First-principles data

| compound | space group | system | experimental value | functional | remark | result |
|---|---|---|---|---|---|---|
| Al2Hg2Y | I4/mmm, #139 | fixed YAu2Al2 cell | - | DFT-HSE06 | - | theoretical band gap 0.00 eV |
| CoGeTi | P-62m, #189 | uniaxially strained by +1.6% along [0001] | - | SevenNet-0 (machine-learned potential) | - | energy relative to the unstrained cell 0.929 meV/atom; uniaxial stress, positive in tension 1.376 GPa |
| Cu2GeTe3 | Cc | - | - | DFT-HSE06 | doubtful | theoretical band gap 0.31 eV |
| FeIr4In3 | P4/mmm | - | - | PBEsol+SOC | - | theoretical band gap 0.00 eV |
| IrPt5TaW | Amm2, #38 | - | - | r2SCAN+rVV10 | - | density of states within about 0.2 eV of the Fermi level 0.577 states/eV per atom |
| Mn2W | Fd-3m, #227 | - | - | WC | - | density of states within about 0.2 eV of the Fermi level 1.186 states/eV per atom |
| ordered Ca2IrCoAl0.5Ga0.5 | C2, #5 | - | - | MACE-MPA-0 (machine-learned potential) | without LO-TO splitting | highest zone-center phonon 299 cm⁻¹ |
| Ag2CdSSnTe3 | Cm, #8 | Cm site ordering, fraction of unlike pairs = 50% | - | PET-OMat-S (machine-learned potential) | - | transverse speed of sound in a polycrystal 1.507 km/s; elastic Debye temperature 158.5 K |
| MnAuLi | I4mm | - | - | DFT-PBEsol | - | magnetic moment 1.35 μB per atom |
| Ba2OTe | P4/nmm, #129 | under biaxial strain of -3% in the (001) plane, other dimensions fixed | - | MACE-MPA-0+D3(BJ) (machine-learned potential) | - | energy relative to the unstrained cell 20.06 meV/atom; mean in-plane stress, positive in tension -3.559 GPa |
| Hf2Ga3 | Cmcm | - | - | DFT-PBEsol | - | formation energy -0.43 eV per atom |
| Ag3Ni2Y3 | P-62m, #189 | - | - | AM05 | doubtful: it includes the strain energy of another functional's geometry | formation energy -0.33 eV per atom |
| Sc5Co4Pd | P4/mmm | - | - | N12 | - | density of states within about 0.2 eV of the Fermi level 0.567 states/eV per atom |
| MoNiO4 | Cmcm, #63 | ↑↑↓↓ | MoNiO4 (C2/m): ordered moment 1.62 μB (for Ni, 1.5 K, neutron powder diffraction) | DFT-PBEsol | - | largest spin moment on one atom 1.483 μB; energy relative to the parallel start -17.15 meV per Ni atom |
| S2Se4Te2TiV3 | P3m1, #156 | - | - | SOGGA | doubtful: it includes the strain energy of another functional's geometry | formation energy -0.70 eV per atom |
| ordered TaMo0.5W0.5S4 | Pmm2, #25 | - | - | HSE06+D3(BJ) | - | density of states within about 0.4 eV of the Fermi level 0.288 states/eV per atom |